Crystal; Space group; Case; Functional; Remark; Result; experimental value
rhombohedral ordered MgPbS1.5Se0.5; R3m; -; HSE; -; lowest zone-center optical phonon frequency (negative if imaginary) -26.30 cm^-1; -
monoclinic ordered BeZnSe0.5Te1.5; Cm; -; GGA-PBEsol; -; "speed of sound (shear waves, polycrystal) 2.459 km s⁻¹; θ_D^el 284.6 K"; -
β-Mg3As2; P-3m1; -; B3PW91; -; calculated electronic band gap 1.92 eV; Mg3As2 (cubic, Ia-3): band gap = 2.6 eV
trigonal ZrHf2S3Se3; P3m1; at 1 gigapascals; r2SCAN+D3(BJ); without LO-TO splitting; highest optical phonon frequency at Γ 334 cm^-1; -
tetragonal Sc2La2Ge2N; I4/mmm; -; LDA; -; mean atomic volume 20.9 Å³ per atom; -
orthorhombic PbSi5C6; Pmm2; -; PET-OMAD-S (machine-learned potential); -; formation energy from the elements 0.11 eV atom⁻¹; -
rhombohedral ordered Hg0.75Zn0.25S0.25Te0.75; R3m; biaxially strained by +1.2% in the (11-20) plane; WC; -; calculated electronic band gap 0.00 eV; -
Cs4TlCl5; I4; +2.4% uniaxial strain along [100], other dimensions held; MS-B86bl; -; calculated min. direct gap 4.735 eV; -
YScInN3; Imm2; -; PET-OMat-S+D3(BJ) (machine-learned potential); -; lowest zone-center optical phonon frequency (negative if imaginary) 123.9 cm^-1; -
trigonal Hg2Cd4STe5; P3m1; biaxially strained by +1% in the (0001) plane; r²SCAN; without LO-TO splitting; highest optical phonon frequency at Γ 260 cm^-1; -
tetragonal NbYO4; I41/a; -; N12-SX; -; calculated electronic band gap 5.75 eV; NbYO4 (C2/c): band gap = 4.4 eV (transmittance)
monoclinic ordered Mg0.5Zn0.5Hf0.5Ti0.5N2; P2/m; (001) biaxial strain, ε_∥ = +2.4%, ε_⊥ = 0; GGA-PBEsol; -; "strain energy 17.97 meV atom⁻¹; direction-averaged in-plane stress σ_ip (positive for tension) 10.96 GPa"; -
rhombohedral InSc2Lu2N5; R3m; -; GGA-PBEsol; -; electron effective mass 0.30 m₀; -
Li2InBr3; P-4m2; at 4 GPa; GGA-PBEsol; -; mean atomic volume 23.0 Å³ per atom; -
cubic GaPtNb; F-43m; -; PET-OMAD-S (machine-learned potential); -; mean atomic volume 18.0 Å³ per atom; -
tetragonal ordered MgS0.25Se0.5Te0.25; P-4m2; -; r²SCAN; -; mean atomic volume 26.9 Å³ per atom; -